antifluorite magnesium germanide (space group Fm-3m, No. 225), pressure: 3 GPa
functional: DFT (r2SCAN)
lattice constant a: 6.253 Å
density: 3.295 g/cm³
mean distance to the nearest neighbour: 2.707 Å
shortest distance from Mg to its first shell of neighbours: 2.707 Å
longest distance from Mg to its first shell of neighbours: 2.707 Å
change in volume: -4.754 %
observed: Mg2Ge (Fm-3m) at ambient pressure: a = 6.38 Å (300 K), density 3.086 g/cm³

K2Br3 (space group R-3c), at 8 GPa
functional: DFT (PBEsol)
lattice constant a: 8.124 Å
lattice constant c: 13.25 Å
density: 4.183 g/cm³
mean distance to the nearest neighbour: 2.898 Å
shortest distance from Br to its first shell of neighbours: 2.954 Å
longest distance from Br to its first shell of neighbours: 2.974 Å

orthorhombic RhCo11 (space group Pmm2, No. 25), +3% (100) biaxial strain
functional: DFT (PBEsol)
lattice constant a: 2.443 Å
lattice constant b: 12.34 Å
lattice constant c: 4.417 Å
density: 9.368 g/cm³
mean distance to the nearest neighbour: 2.443 Å
shortest distance from Rh to its first shell of neighbours: 2.443 Å

MnTe (space group Cmc21)
functional: DFT (PBEsol)
lattice constant a: 4.376 Å
lattice constant b: 7.378 Å
lattice constant c: 7.184 Å
density: 5.227 g/cm³
mean distance to the nearest neighbour: 2.654 Å
observed: MnTe (hexagonal, P63/mmc): density 6 g/cm³ (298 K)

W2SSe3 (space group C2/m)
functional: r2SCAN+D3(BJ)
lattice constant a: 26.49 Å
lattice constant b: 3.266 Å
lattice constant c: 5.654 Å
density: 8.837 g/cm³
mean distance to the nearest neighbour: 2.467 Å
β of the conventional cell: 101.9 °

rhombohedral W2CSi (space group R-3m, No. 166), pressure: 1.5 GPa
functional: DFT (r2SCAN)
lattice constant a: 2.896 Å
lattice constant c: 20.70 Å
density: 13.51 g/cm³
mean distance to the nearest neighbour: 2.277 Å
shortest distance from Si to its first shell of neighbours: 2.701 Å
longest distance from Si to its first shell of neighbours: 2.896 Å

orthorhombic Ba4Co2In2O9 (space group Fmmm, No. 69)
functional: PBE+U
lattice constant a: 8.441 Å
lattice constant b: 8.610 Å
lattice constant c: 16.00 Å

orthorhombic ordered Sn0.75Ge0.25O2 (space group Immm, No. 71), +0.5% (100) biaxial strain
functional: DFT (r2SCAN)
lattice constant a: 6.233 Å
lattice constant b: 6.653 Å
lattice constant c: 6.666 Å
density: 6.689 g/cm³
mean distance to the nearest neighbour: 1.969 Å
shortest distance from Ge to its first shell of neighbours: 1.913 Å

monoclinic Hf2TiVO8 (space group Cm, No. 8), +3.6% (001) biaxial strain
functional: DFT (PBEsol)
lattice constant a: 13.22 Å
lattice constant b: 3.992 Å
lattice constant c: 6.560 Å
density: 5.878 g/cm³
mean distance to the nearest neighbour: 1.895 Å
shortest distance from V to its first shell of neighbours: 1.667 Å

GaAlPSb (space group Pmm2)
functional: DFT (PBEsol)
lattice constant a: 4.091 Å
lattice constant b: 4.096 Å
lattice constant c: 5.806 Å
density: 4.257 g/cm³
mean distance to the nearest neighbour: 2.462 Å
shortest distance from Sb to its first shell of neighbours: 2.596 Å

orthorhombic NaAgCl2 (space group Amm2, No. 38)
functional: DFT (PBEsol)
lattice constant a: 3.769 Å
lattice constant b: 3.586 Å
lattice constant c: 12.99 Å
density: 3.816 g/cm³
mean distance to the nearest neighbour: 2.621 Å

trigonal Si7C (space group P3m1, No. 156), -0.8% axial strain in the [11-20] direction
functional: DFT (PBE)
lattice constant a: 3.678 Å
lattice constant c: 12.23 Å
density: 2.432 g/cm³
mean distance to the nearest neighbour: 2.186 Å
shortest distance from C to its first shell of neighbours: 1.918 Å
longest distance from C to its first shell of neighbours: 1.918 Å

orthorhombic ZrTa2WC4 (space group Cmmm, No. 65), +2% (010) biaxial strain
functional: DFT (PBE)
lattice constant a: 6.487 Å
lattice constant b: 8.936 Å
lattice constant c: 3.245 Å
density: 12.10 g/cm³
mean distance to the nearest neighbour: 2.223 Å
shortest distance from C to its first shell of neighbours: 2.190 Å

CuAu-type In0.5Ga0.5As
functional: DFT (PBE)
lattice constant a: 4.210 Å
lattice constant c: 5.998 Å
density: 5.224 g/cm³
mean distance to the nearest neighbour: 2.552 Å

α-quartz silica (space group P3_221, No. 154), +1% axial strain in the [11-20] direction
functional: DFT (PBEsol)
lattice constant a: 4.967 Å
lattice constant c: 5.449 Å
density: 2.557 g/cm³
mean distance to the nearest neighbour: 1.621 Å
shortest distance from Si to its first shell of neighbours: 1.621 Å
longest distance from Si to its first shell of neighbours: 1.625 Å
observed: unstrained SiO2 (alpha-quartz, P3121): a = 4.913, c = 5.405 Å (powder XRD); unstrained SiO2 (α-quartz, P3121): density 2.649 g/cm³ (293 K, X-ray density)

rhombohedral Mg3Zn4O7 (space group R3m, No. 160), ordered R3m structure with 29% unlike-atom pairs
functional: DFT (PBE)
lattice constant a: 3.269 Å
lattice constant c: 55.83 Å
density: 4.303 g/cm³
mean distance to the nearest neighbour: 1.995 Å

monoclinic In7P4As3 (space group Cm, No. 8), -1.2% (001) biaxial strain
functional: DFT (PBEsol)
lattice constant a: 18.12 Å
lattice constant b: 4.165 Å
lattice constant c: 10.36 Å
density: 5.255 g/cm³
mean distance to the nearest neighbour: 2.548 Å
shortest distance from P to its first shell of neighbours: 2.531 Å

tetragonal VWO5 (space group I4mm, No. 107), pressure: 20 GPa
functional: DFT (PBEsol)
lattice constant a: 5.059 Å
lattice constant c: 7.740 Å
density: 5.278 g/cm³
mean distance to the nearest neighbour: 1.743 Å
mean distance from the V site to its 5 nearest neighbours: 1.755 Å

rhombohedral Ag3Au3GaSb (space group R3m, No. 160)
functional: DFT (PBE)
lattice constant a: 4.728 Å
lattice constant c: 23.52 Å
density: 12.10 g/cm³
mean distance to the nearest neighbour: 2.838 Å

monoclinic HfZr3S2Se6 (space group Pm, No. 6)
functional: PBE+D3(BJ)
lattice constant a: 6.413 Å
lattice constant b: 3.703 Å
lattice constant c: 11.99 Å
density: 5.775 g/cm³
mean distance to the nearest neighbour: 2.612 Å
β of the conventional cell: 90.01 °

ZrTi6PtSi8 (space group Pm), +1.5% uniaxial strain along [001]
functional: DFT (r2SCAN)
lattice constant a: 5.004 Å
lattice constant b: 3.663 Å
lattice constant c: 13.31 Å
density: 5.432 g/cm³
mean distance to the nearest neighbour: 2.486 Å
shortest distance from Si to its first shell of neighbours: 2.396 Å

K2Te3 (space group Pnma), +2.25% biaxial strain in the (001) plane
functional: DFT (PBEsol)
lattice constant a: 16.41 Å
lattice constant b: 10.38 Å
lattice constant c: 4.348 Å
density: 4.136 g/cm³
mean distance to the nearest neighbour: 3.133 Å
shortest distance from K to its first shell of neighbours: 3.527 Å
observed: K2Te3 (Pnma): a = 15.938, b = 10.097, c = 4.686 Å (diffraction, on the paper's own axes)

triclinic Ga8SnGeO16 (space group P-1, No. 2), -1% (010) biaxial strain
functional: DFT (r2SCAN)
lattice constant a: 6.055 Å
lattice constant b: 6.359 Å
lattice constant c: 7.964 Å
density: 5.733 g/cm³
mean distance to the nearest neighbour: 1.865 Å
shortest distance from Sn to its first shell of neighbours: 1.981 Å

rhombohedral InGaO3 (space group R3c, No. 161), -1.6% (11-20) biaxial strain
functional: DFT (r2SCAN)
lattice constant a: 5.219 Å
lattice constant c: 13.60 Å
density: 7.120 g/cm³
mean distance to the nearest neighbour: 1.968 Å
shortest distance from In to its first shell of neighbours: 2.098 Å
longest distance from In to its first shell of neighbours: 2.270 Å

orthorhombic FeNi3B2 (space group Fmm2, No. 42)
functional: DFT (PBE)
lattice constant a: 4.223 Å
lattice constant b: 7.126 Å
lattice constant c: 7.070 Å
density: 7.915 g/cm³
mean distance to the nearest neighbour: 2.133 Å

wurtzite indium nitride
functional: DFT (PBEsol)
lattice constant a: 3.540 Å
lattice constant c: 5.721 Å
density: 6.889 g/cm³
mean distance to the nearest neighbour: 2.159 Å
observed: a = 3.538, c = 5.703 Å (wurtzite), density 6.88 g/cm³

AlB2-type chromium diboride (space group P6/mmm, No. 191), pressure: 8 GPa
functional: DFT (PBE)
lattice constant a: 2.933 Å
lattice constant c: 2.989 Å
density: 5.490 g/cm³
mean distance to the nearest neighbour: 1.882 Å
shortest distance from Cr to its first shell of neighbours: 2.259 Å
longest distance from Cr to its first shell of neighbours: 2.259 Å
observed: CrB2 (P6/mmm) at ambient pressure: density 5.2 g/cm³; CrB2 (hexagonal, P6/mmm) at ambient pressure: a = 2.97, c = 3.07 Å

orthorhombic CsGaOSe (space group Pmm2, No. 25)
functional: DFT (PBEsol)
lattice constant a: 3.405 Å
lattice constant b: 4.038 Å
lattice constant c: 7.262 Å
density: 4.949 g/cm³
mean distance to the nearest neighbour: 2.287 Å
shortest distance from Se to its first shell of neighbours: 2.429 Å

tetragonal La4PbSb2 (space group I-42d, No. 122), +1.6% (001) biaxial strain
functional: DFT (PBE)
lattice constant a: 9.932 Å
lattice constant c: 9.694 Å
density: 6.991 g/cm³
mean distance to the nearest neighbour: 3.245 Å
shortest distance from La to its first shell of neighbours: 3.231 Å
longest distance from La to its first shell of neighbours: 3.858 Å

tetragonal CuIn4 (space group I4/mmm, No. 139), +2% axial strain in the [001] direction
functional: DFT (PBE)
lattice constant a: 3.280 Å
lattice constant c: 22.05 Å
density: 7.318 g/cm³
mean distance to the nearest neighbour: 3.036 Å
shortest distance from In to its first shell of neighbours: 2.874 Å
longest distance from In to its first shell of neighbours: 3.463 Å

orthorhombic BaPbHfZrO6 (space group Pmmm, No. 47)
functional: DFT (PBEsol)
lattice constant a: 4.152 Å
lattice constant b: 5.870 Å
lattice constant c: 5.870 Å
density: 8.244 g/cm³
mean distance to the nearest neighbour: 2.244 Å
shortest distance from Pb to its first shell of neighbours: 2.935 Å

trigonal Ga2AlB3N6 (space group P3m1, No. 156)
functional: DFT (PBE)
lattice constant a: 2.886 Å
lattice constant c: 14.37 Å
density: 4.533 g/cm³
mean distance to the nearest neighbour: 1.686 Å